Computed values

Within SevenNet-0+D3(BJ) (machine-learned potential), Sn2ZrHfS8 [Pm] is found to have a Hill-averaged shear modulus G_H of 20.80 GPa, a polycrystalline Young's modulus (Hill) of 52.83 GPa and a Hill-averaged Poisson ratio of 0.270.
In3GaP4 [P-43m] was studied in PBEsol, where its Hill-averaged shear modulus G_H equals 36.26 GPa, its polycrystalline Young's modulus (Hill) equals 92.88 GPa, its formation energy referenced to the F-43m phases of InP and GaP equals 16.00 meV/atom, its Hill-averaged Poisson ratio equals 0.281, its empirical-model Hv equals 5.475 GPa and its longitudinal sound velocity v_l (polycrystalline) equals 5.054 km s⁻¹.
Within PET-OMAD-S (machine-learned potential), chlorargyrite (AgCl) is found to have a Hill-averaged shear modulus G_H of 7.98 GPa, a polycrystalline Young's modulus (Hill) of 22.80 GPa, a C11 of 75.25 GPa, a C12 of 42.50 GPa, a C44 of 4.71 GPa and a Hill-averaged Poisson ratio of 0.429. Experiment gives AgCl (Fm-3m) a shear modulus of 7.1 GPa, a Young's modulus of 20 GPa, a C11 of 60.5 GPa (single crystal), a C12 of 36 GPa (NaCl structure), a C44 of 6.25 GPa (NaCl structure, single crystal, 298 K) and a Poisson's ratio of 0.41 (cerargyrite).
Within PET-OMAD-S (machine-learned potential), W2MoO9 [P-3m1] is found to have a Hill-averaged shear modulus G_H of 120.4 GPa, a polycrystalline Young's modulus (Hill) of 307.0 GPa and a highest zone-center phonon frequency of the computed cell of 1009 cm-1.
Within PET-OMat-S (machine-learned potential), Co3PtSi4 [R3] is found to have a Hill-averaged shear modulus G_H of 75.15 GPa, a polycrystalline Young's modulus (Hill) of 201.0 GPa, a C11 of 306.2 GPa, a C12 of 154.4 GPa, a C13 of 146.5 GPa and a C33 of 348.2 GPa.
Within PET-MAD-S 1.6 (machine-learned potential), In3Au3ZrHf [Fmm2] is found to have a Hill-averaged shear modulus G_H of 32.03 GPa, a polycrystalline Young's modulus (Hill) of 87.12 GPa, a highest zone-center phonon frequency of the computed cell of 204.8 cm-1 and a formation energy referenced to the P-4m2 phases of Zr2Au3In3 and Hf2Au3In3 of -2.290 meV/atom.
ZnMg3Si2O8 [P-3m1] was studied in rigid-ion Morse (force field), where its Hill-averaged shear modulus G_H equals 46.97 GPa, its polycrystalline Young's modulus (Hill) equals 123.8 GPa, its C11 equals 142.6 GPa, its C12 equals 88.11 GPa, its C13 equals 67.30 GPa and its C33 equals 332.2 GPa.
Within PET-OMat-S (machine-learned potential), VNbTaCN2 [Pm] is found to have a Hill-averaged shear modulus G_H of 136.9 GPa, a polycrystalline Young's modulus (Hill) of 350.2 GPa, a highest zone-center phonon frequency of the computed cell of 696.9 cm-1 and a formation energy referenced to the P-6 phases of TaNbVN3 and TaNbVC3 of -22.78 meV/atom.
Within PBE, tetragonal InTlTe2 is found to have a Hill-averaged shear modulus G_H of 10.84 GPa, a polycrystalline Young's modulus (Hill) of 27.50 GPa, a C11 of 29.19 GPa, a C12 of 13.97 GPa, a C13 of 11.00 GPa and a C33 of 51.10 GPa.
Within SevenNet-l3i5 (machine-learned potential), GeCN2O [Cc] is found to have a Hill-averaged shear modulus G_H of 89.53 GPa, a polycrystalline Young's modulus (Hill) of 210.1 GPa and a highest zone-center phonon frequency of the computed cell of 1022 cm-1.
Within PET-OMat-S+D3(BJ) (machine-learned potential), ZnSnSe2 [R3m] is found to have a Hill-averaged shear modulus G_H of 15.17 GPa, a polycrystalline Young's modulus (Hill) of 38.45 GPa, a C11 of 66.60 GPa, a C12 of 24.48 GPa, a C13 of 10.21 GPa and a C33 of 38.79 GPa.
ZnMg3SiGeO8 [P3m1] was studied in MACE-MPA-0+D3(BJ) (machine-learned potential), where its Hill-averaged shear modulus G_H equals 43.67 GPa, its polycrystalline Young's modulus (Hill) equals 116.2 GPa, its highest zone-center phonon frequency of the computed cell equals 914.5 cm-1, its formation energy referenced to the P-3m1 phases of Mg3ZnSi2O8 and Mg3ZnGe2O8 equals -0.445 meV/atom, its Hill-averaged Poisson ratio equals 0.331 and its longitudinal sound velocity v_l (polycrystalline) equals 6.566 km s⁻¹.
Sc2Al3InN6 [C2/m] was studied in PET-MAD-S 1.6 (machine-learned potential), where its Hill-averaged shear modulus G_H equals 165.8 GPa, its polycrystalline Young's modulus (Hill) equals 397.2 GPa, its highest zone-center phonon frequency of the computed cell equals 725.6 cm-1, its Hill-averaged Poisson ratio equals 0.198, its longitudinal sound velocity v_l (polycrystalline) equals 9.359 km s⁻¹ and its v_t (polycrystal) equals 5.745 km s⁻¹.
Nb3ZrC2N2 [P3m1] was studied in PET-OMat-S (machine-learned potential), where its Hill-averaged shear modulus G_H equals 133.7 GPa, its polycrystalline Young's modulus (Hill) equals 343.9 GPa, its C11 equals 472.9 GPa, its C12 equals 150.7 GPa, its C13 equals 164.6 GPa and its C33 equals 507.1 GPa.
ordered NaCl0.6Br0.4 [C2/m] was studied in PBEsol, where its Hill-averaged shear modulus G_H equals 14.06 GPa and its polycrystalline Young's modulus (Hill) equals 35.43 GPa.
Within LDA, Hg4ZnTe5 [Imm2] (remark: doubtful) is found to have a Hill-averaged shear modulus G_H of 16.60 GPa, a polycrystalline Young's modulus (Hill) of 44.75 GPa, a Hill-averaged Poisson ratio of 0.348, a longitudinal sound velocity v_l (polycrystalline) of 3.005 km s⁻¹, a v_t (polycrystal) of 1.452 km s⁻¹ and a Θ_D (elastic) of 153.4 K.
Within PET-MAD-S 1.6 (machine-learned potential), PbSi5Ge4C2 [Cm] is found to have a Hill-averaged shear modulus G_H of 55.13 GPa, a polycrystalline Young's modulus (Hill) of 137.8 GPa, a highest zone-center phonon frequency of the computed cell of 728.5 cm-1, a formation energy referenced to the Cm phases of PbSi5Ge6 and PbSi5C6 of 237.7 meV/atom, a Hill-averaged Poisson ratio of 0.250 and a longitudinal sound velocity v_l (polycrystalline) of 5.803 km s⁻¹.
Cd6SeS5 [Cm] was studied in Stillinger-Weber (force field), where its Hill-averaged shear modulus G_H equals 39.66 GPa, its polycrystalline Young's modulus (Hill) equals 97.42 GPa, its highest zone-center phonon frequency of the computed cell equals 377.1 cm-1, its formation energy referenced to the F-43m phases of CdSe and CdS equals 2.527 meV/atom, its Hill-averaged Poisson ratio equals 0.228 and its longitudinal sound velocity v_l (polycrystalline) equals 4.746 km s⁻¹.
ordered Sn0.25Si0.5Ge0.25 [Fmm2] was studied in PET-OMAD-S (machine-learned potential), where its Hill-averaged shear modulus G_H equals 27.95 GPa, its polycrystalline Young's modulus (Hill) equals 72.81 GPa, its formation energy referenced to the Fmm2 phases of SnSi3 and SnGe3 equals 3.957 meV/atom, its Hill-averaged Poisson ratio equals 0.302, its empirical-model Hv equals 4.221 GPa and its longitudinal sound velocity v_l (polycrystalline) equals 4.925 km s⁻¹.
Within SevenNet-0 (machine-learned potential), ordered InSb0.5P0.5 [P3m1] is found to have a Hill-averaged shear modulus G_H of 11.22 GPa, a polycrystalline Young's modulus (Hill) of 30.60 GPa, a C11 of 52.61 GPa, a C12 of 29.17 GPa, a C13 of 27.66 GPa and a C33 of 62.34 GPa.
ordered Sc0.75In0.25N [Pm-3m] was studied in LAK, where its Hill-averaged shear modulus G_H equals 140.7 GPa, its polycrystalline Young's modulus (Hill) equals 342.3 GPa, its formation energy referenced to the Fm-3m phases of InN and ScN equals 46.05 meV/atom, its Hill-averaged Poisson ratio equals 0.217, its longitudinal sound velocity v_l (polycrystalline) equals 8.588 km s⁻¹ and its v_t (polycrystal) equals 5.165 km s⁻¹.
Within PET-OMat-S (machine-learned potential), Sc3In4GaBAl3N12 [P3] is found to have a Hill-averaged shear modulus G_H of 67.89 GPa, a polycrystalline Young's modulus (Hill) of 177.0 GPa, a highest zone-center phonon frequency of the computed cell of 743.6 cm-1, a formation energy referenced to the P31m phases of Sc3Ga5BAl3N12 and Sc3In5BAl3N12 of -4.387 meV/atom, a Hill-averaged Poisson ratio of 0.303 and a longitudinal sound velocity v_l (polycrystalline) of 6.960 km s⁻¹.
In6As5Sb [P3m1] was studied in PET-OMat-S (machine-learned potential), where its Hill-averaged shear modulus G_H equals 22.00 GPa, its polycrystalline Young's modulus (Hill) equals 56.74 GPa, its C11 equals 75.30 GPa, its C12 equals 33.85 GPa, its C13 equals 23.40 GPa and its C33 equals 92.97 GPa.
Within Stillinger-Weber (force field), Zn3Hg3Te4Se2 [Cm] is found to have a Hill-averaged shear modulus G_H of 19.67 GPa, a polycrystalline Young's modulus (Hill) of 52.63 GPa, a highest zone-center phonon frequency of the computed cell of 297.1 cm-1 and a formation energy referenced to the P3m1 phases of HgZnSe2 and HgZnTe2 of 4.111 meV/atom.
Within PET-OMat-S (machine-learned potential), V2TaC3 [P-62c] is found to have a Hill-averaged shear modulus G_H of 149.3 GPa, a polycrystalline Young's modulus (Hill) of 383.1 GPa, a C11 of 485.0 GPa, a C12 of 170.6 GPa, a C13 of 160.8 GPa and a C33 of 724.8 GPa.
InSb-I was studied in PBE+D3(BJ) (remark: doubtful: the k-mesh, or the interpolation on it, may be too coarse), where its Hill-averaged shear modulus G_H equals 14.26 GPa, its polycrystalline Young's modulus (Hill) equals 38.60 GPa, its C11 equals 58.27 GPa, its C12 equals 36.80 GPa, its C44 equals 17.24 GPa and its Hill-averaged Poisson ratio equals 0.354. In the lab, it shows a shear modulus of 23 GPa (isotropic average), a Young's modulus of 61.9 GPa (zincblende, isotropic polycrystal average), a C11 of 67.2 GPa (single crystal, 298 K, adiabatic), a C12 of 36.5 GPa (single crystal, 298 K, adiabatic), a C44 of 30.2 GPa (ZnS type, single crystal, adiabatic) and a Poisson's ratio of 0.298 (isotropic average of measured elastic constants).
Ti3NbSi8 [Amm2] was studied in MACE-MPA-0 (machine-learned potential), where its Hill-averaged shear modulus G_H equals 96.51 GPa, its polycrystalline Young's modulus (Hill) equals 238.9 GPa and its Hill-averaged Poisson ratio equals 0.238.
Within MACE-MPA-0+D3(BJ) (machine-learned potential), Sn3Se2S4 [P-1] is found to have a Hill-averaged shear modulus G_H of 23.96 GPa, a polycrystalline Young's modulus (Hill) of 59.37 GPa and a Hill-averaged Poisson ratio of 0.239.
In6P3SbAs2 [P31m] was studied in PBEsol (remark: doubtful: the k-mesh, or the interpolation on it, may be too coarse), where its Hill-averaged shear modulus G_H equals 23.86 GPa, its polycrystalline Young's modulus (Hill) equals 62.89 GPa, its Hill-averaged Poisson ratio equals 0.318, its empirical-model Hv equals 3.603 GPa, its longitudinal sound velocity v_l (polycrystalline) equals 4.120 km s⁻¹ and its v_t (polycrystal) equals 2.130 km s⁻¹.
Within MACE-MPA-0+D3(BJ) (machine-learned potential), ordered Sb2Se0.25S2.75 [Pm] is found to have a Hill-averaged shear modulus G_H of 14.91 GPa, a polycrystalline Young's modulus (Hill) of 38.28 GPa, a highest zone-center phonon frequency of the computed cell of 309.6 cm-1, a formation energy referenced to the Pnma phases of Sb2Se3 and Sb2S3 of 1.878 meV/atom and a Hill-averaged Poisson ratio of 0.284.
Within SevenNet-l3i5+D3(BJ) (machine-learned potential), Sn3ZrS8 [C2/m] is found to have a Hill-averaged shear modulus G_H of 20.95 GPa, a polycrystalline Young's modulus (Hill) of 53.39 GPa and a Hill-averaged Poisson ratio of 0.274.
MnSTe [Pca2_1] was studied in MACE-MPA-0 (machine-learned potential), where its Hill-averaged shear modulus G_H equals 28.29 GPa, its polycrystalline Young's modulus (Hill) equals 66.32 GPa, its Hill-averaged Poisson ratio equals 0.172, its longitudinal sound velocity v_l (polycrystalline) equals 3.508 km s⁻¹, its v_t (polycrystal) equals 2.207 km s⁻¹ and its Θ_D (elastic) equals 264.5 K.